Crystal  Space group  System  Theory  Remark  Maximum zone-center phonon frequency (no LO-TO splitting) [cm⁻¹]  measured
AlBN2  R3m, No. 160  +1% uniaxial strain along [0001], other dimensions held  DFT-PBEsol  without LO-TO splitting  1001  -
CuAu-ordered Ga0.5Al0.5As  -  -  DFT-PBEsol  without LO-TO splitting  367  -
ordered Sr0.5Ca0.5ZrO3  I-42m, No. 121  -  rigid-ion Morse (force field)  without LO-TO splitting  950  -
Mg-Li-Bi compound MgLiBi  F-43m, No. 216  -  SevenNet-0 (machine-learned potential)  without LO-TO splitting  313  -
2H-copper(I) gallium oxide  -  +3% biaxial strain in the (0001) plane  PET-OMAD-S+D3(BJ) (machine-learned potential)  without LO-TO splitting  751  unstrained CuGaO2 (rhombohedral delafossite, R-3m): highest zone-centre phonon = 729 cm⁻¹ (Raman spectroscopy)
LaIr3Si2  P6/mmm  on the lattice of LaIr3Ge2  DFT-PBEsol  without LO-TO splitting  375  -
MoAl3  I4/mmm  -  DFT (LDA)  without LO-TO splitting  383  -
manganosite (manganous oxide)  -  -  rigid-ion Morse (force field)  not the ground state; without LO-TO splitting  305  highest zone-centre phonon = 293.6 cm⁻¹ (rhombohedrally distorted rock salt, type-II antiferromagnetic, single crystal, 4.3 K, inelastic neutron scattering)
6H-SiC  P63mc  +1% biaxial strain in the (0001) plane  DFT-PBE  without LO-TO splitting  910  unstrained SiC (3C (zinc blende), F-43m): highest zone-centre phonon = 797.5 cm⁻¹ (292 K, FTIR reflectance)
yttrium copper gallium oxide (YCu2GaO4)  P-3m1, No. 164  -  DFT-PBEsol  without LO-TO splitting  733  -
Fe-Co-Ni compound Fe7Co5Ni2  Cmmm, No. 65  -  MEAM (force field)  without LO-TO splitting  305  -
ordered PbS0.75Se0.25  R-3m, No. 166  -0.8% uniaxial strain along [0001]  PET-MAD-S 1.6 (machine-learned potential)  without LO-TO splitting  237  -
PbTa4C4Sn  P3m1, No. 156  -  MACE-MPA-0 (machine-learned potential)  without LO-TO splitting  563  -
yttrium thallium zinc phosphide (Y3TlZnP4)  P-43m, No. 215  +1.6% biaxial strain in the (001) plane, other dimensions held  DFT-PBE  without LO-TO splitting  289  -
Cu-Pt-Ni-Al compound Cu4PtNi2Al  R-3m, No. 166  -  PET-OMat-S (machine-learned potential)  without LO-TO splitting  311  -
diamond-cubic germanium  -  -  BLYP  without LO-TO splitting  264  highest zone-centre phonon = 300.5 cm⁻¹ (diamond cubic, 300 K, micro-Raman spectroscopy)
BiCuSeO  P4/nmm  -1% biaxial strain in the (110) plane  PET-OMat-S (machine-learned potential)  without LO-TO splitting  424  -
Pb3Ti2SiO9  P4/mmm, No. 123  -  MACE-MPA-0 (machine-learned potential)  without LO-TO splitting  793  -
strontium zirconium lead oxide (Sr2ZrPbO6)  Fm-3m, No. 225  -  DFT (r2SCAN)  without LO-TO splitting  809  -
CdPSe3  -  freestanding sheet, +1% biaxial strain in its plane  DFT-PBEsol  without LO-TO splitting  460  -
Hf2NbVN4  C2/m  -  SevenNet-l3i5 (machine-learned potential)  without LO-TO splitting  570  -
barium copper sulfide (Ba2CuS3)  P-6, No. 174  -  SevenNet-0 (machine-learned potential)  without LO-TO splitting  327  -
ZrSn3S8  R-3m  +1.5% biaxial strain in the (0001) plane, other dimensions held  PET-OMat-S+D3(BJ) (machine-learned potential)  without LO-TO splitting  315  -
cubic strontium difluoride  -  -  PBE+D3(BJ)+SOC  without LO-TO splitting  295  highest zone-centre phonon = 383 cm⁻¹ (fluorite, 300 K)
ordered MgZr0.5Ti0.5O3  P4/mmm, No. 123  -  DFT-PBE  without LO-TO splitting  872  -
TiNb3Si2C6  P3m1, No. 156  -  PET-OMAD-S (machine-learned potential)  without LO-TO splitting  788  -
ordered CuGa0.5Al0.5O2  P-3m1, No. 164  -  DFT (LDA)  without LO-TO splitting  799  -
CuGaAsCl  I2_12_12_1, No. 24  -  PET-OMAD-S (machine-learned potential)  without LO-TO splitting  308  -
Nb-Cr-Pb compound NbCrPb  P-62m, No. 189  -  MACE-MPA-0 (machine-learned potential)  doubtful: it relaxed to a cell whose proportions differ from the given one's by over 8%; without LO-TO splitting  184  -
Li-Mg-Pb compound Li2MgPb  Fm-3m, No. 225  on the lattice of Li2CdPb  DFT-PBEsol  without LO-TO splitting  320  -
ordered In0.75Ga0.25Sb0.25As0.75  R3m, No. 160  -  PET-OMat-S (machine-learned potential)  without LO-TO splitting  233  -
MoS2  -  sheet, +1.5% uniaxial strain in its plane, at right angles to a shortest lattice vector, other dimensions held  REBO (force field)  without LO-TO splitting  501  -